Calculated properties

Compound, Symmetry, Case, Functional, Remark, Result, expt.
L11 NiCu, R-3m, 1.5 GPa, AM05, -, volume 10.7 Å³ per atom, -
alpha-LiAlO2, R-3m, under biaxial strain of -1% in the (0001) plane, DFT-PBEsol, without LO-TO splitting, top optical phonon 727 cm⁻¹, -
LaHf2TaO8, I-4, keeping the LuHf2TaO8 lattice, SCAN, -, hole mass (harmonic mean over directions) 2.236 m_e, -
HfSSe, -, "two-dimensional structure, uniaxial Δa/a0 = +1.6% at fixed transverse dimensions, with a the shortest lattice vector", SevenNet-0 (machine-learned potential), without LO-TO splitting, top optical phonon 297 cm⁻¹, -
In3GaP3Sb, Pmm2, -, PET-MAD-S 1.6 (machine-learned potential), without LO-TO splitting, top optical phonon 332 cm⁻¹, -
Hf4In2BO, P-3m1, -, DFT-PBE, -, computed band gap 0.00 eV, -
ordered ZnSe0.5Te0.5, P-4m2, "+1% biaxial strain parallel to (100), zero out-of-plane strain", DFT-PBEsol, -, mean distance to the nearest neighbour 2.520 Å; shortest distance from Te to its first shell of neighbours 2.614 Å; longest distance from Te to its first shell of neighbours 2.619 Å, -
Hf2ZrO6, P-3m1, 5 GPa, DFT (r2SCAN), -, computed band gap 4.11 eV, -
Hf2W2NbN5, Cm, keeping the Hf2Ti2NbN5 lattice, DFT (r2SCAN), -, density of states within about 0.2 eV of the Fermi level 0.286 states/eV per atom, -
Mo3S4Se2, -, "two-dimensional structure, ε_biax = +0.5% in plane", HSE06@PBE, doubtful, ionization potential 6.14 eV, -
In4Al2P5Sb, Pm, -, PBE+D3(BJ), doubtful: the gap is so narrow that the bands may be inverted, mean electron mass 0.08 electron masses, -
Si6C5Ge, Cm, under biaxial strain of -4.5% in the (010) plane, DFT-PBE, -, density of states within about 0.4 eV of the Fermi level 0.051 states/eV per atom, -
Chevrel-phase LiMo6Se8, -, -, DFT-PBE, -, density of states within about 0.4 eV of the Fermi level 0.544 states/eV per atom, -
ZrSiC2, P63mc, -, SevenNet-0 (machine-learned potential), -, volume 13.4 Å³ per atom, -
MgZnSi2O6, Cm, +0.5% biaxial strain in the (100) plane, PBE0@PBE, -, computed smallest direct gap 6.368 eV, -
KBiHf2O6, Pmm2, -, PBE0@PBE, -, computed band gap 5.43 eV, -
Sr2YFe4O8, Cmmm, -, PBE+U, -, largest spin moment on one atom 4.050 μB, -
LiBr, P63/mmc, under biaxial strain of -2% in the (10-10) plane, PBE0, -, computed band gap 6.85 eV, "unstrained LiBr (rock salt, Fm-3m): band gap = 7.6 eV (mostly low-temperature values)"
Cs3Cl2Br, P-6m2, -, PBE+D3(BJ), -, elastic constant C13 10.28 GPa; elastic constant C33 29.74 GPa; elastic constant C44 8.65 GPa, -
ordered PbS0.25Se0.75, Pmmm, -, MACE-MPA-0 (machine-learned potential), -, shear modulus (Hill average) 22.21 GPa; Young's modulus (Hill average) 57.25 GPa, -
Al4PN2Sb, Pmm2, -, DFT-PBEsol, -, lowest optical phonon at the zone centre (negative if imaginary) 50.64 cm⁻¹, -
rock-salt ScN, Fm-3m, -, DFT-PBE, -, bulk modulus 197 GPa, "bulk modulus = 221 GPa (powder, synchrotron XRD in a diamond anvil cell to 53.9 GPa)"
ZnAg7, Pmm2, -, GFN1-xTB (tight binding), doubtful: it relaxed to a cell whose proportions differ from the given one's by over 8%, volume 19.1 Å³ per atom, -
Sr2FeNiO6, P4/mmm, -, rSCAN, doubtful, spin polarisation near the Fermi level 3.60 %, -
Al3BSb2As2, Pmm2, -, hybrid DFT (HSE06), "doubtful: the step to a band edge, which was taken from another method's bands, may not hold here", computed smallest direct gap 0.678 eV, -
rutile TiO2, P42/mnm, -2% uniaxial strain along [001], DFT-PBE, -, lowest optical phonon at the zone centre (negative if imaginary) 29.82 cm⁻¹; mean electronic relative permittivity 7.782; long-wavelength refractive index (mean over directions) 2.790, "unstrained TiO2 (P42/mnm): electronic permittivity = 6.34 (average over crystal directions); unstrained TiO2 (rutile, P42/mnm): refractive index = 2.76 (average)"
ZnSnN2, F-43m, -, DFT-PBE, -, volume 14.1 Å³ per atom, -
Pt2NiCuAl5, P3m1, -0.75% uniaxial strain along [0001], DFT-PBEsol, -, volume 16.2 Å³ per atom, -
PdNi, Pmmn, moments aligned ferromagnetically, DFT-PBE, -, lattice constant a 2.703 Å; lattice constant b 3.643 Å; lattice constant c 5.408 Å; density 10.30 g/cm³; mean distance to the nearest neighbour 2.549 Å, -
simple cubic Sb, -, -, DFT (LDA), -, volume 28.5 Å³ per atom, volume = 31.55 Å³/atom (diffraction)
GeMoN2F4, Amm2, -, PET-MAD-S 1.6+D3(BJ) (machine-learned potential), -, lowest optical phonon at the zone centre (negative if imaginary) 63.13 cm⁻¹, -
KCu3O2, R-3m, -, DFT-PBEsol, -, energy of formation -0.56 eV per atom, -